3C-silicon carbide [F-43m] by r2SCAN+rVV10 -> volume 10.3 Å³ per atom [experiment: volume 10.35 Å³/atom (diffraction)]
Li2N2S3O3 [C2], +2% uniaxial strain along [100] by DFT-LDA -> volume 12.7 Å³ per atom
TiNi [R-3m], at 9 GPa by DFT (PBEsol) -> density of states within about 0.2 eV of the Fermi level 1.155 states/eV per atom, mean Fermi velocity 3.138 10⁵ m/s, enthalpy relative to the CsCl type structure 270.2 meV/atom
In2AlAs2Sb [Imm2], -1.2% uniaxial strain along [001] by DFT (PBE) -> energy relative to the unstrained cell 0.625 meV/atom, uniaxial stress, positive in tension -0.553 GPa
Sn2GeSiO8 [Imm2], -2.4% biaxial strain in the (001) plane by DFT (PBE) -> hole mass (harmonic mean over directions) 1.366 m_e, energy relative to the unstrained cell 12.37 meV/atom, mean in-plane stress, positive in tension -7.723 GPa
Ta5Ti2Ru7 [P4/mmm], +1.5% biaxial strain in the (001) plane by PET-OMat-S (machine-learned potential) -> energy relative to the unstrained cell 5.433 meV/atom, mean in-plane stress, positive in tension 3.416 GPa
SnGe4SiN8 [C2/m] by DFT (PBE) -> lattice constant a 10.24 Å, lattice constant b 5.899 Å, lattice constant c 5.954 Å, density 6.193 g/cm³, mean distance to the nearest neighbour 1.949 Å, β of the conventional cell 125.0 °
Mn3Ge [Pm-3m] by r2SCAN meta-GGA (remark: doubtful: it includes the strain energy of another functional's geometry) -> formation energy 0.02 eV per atom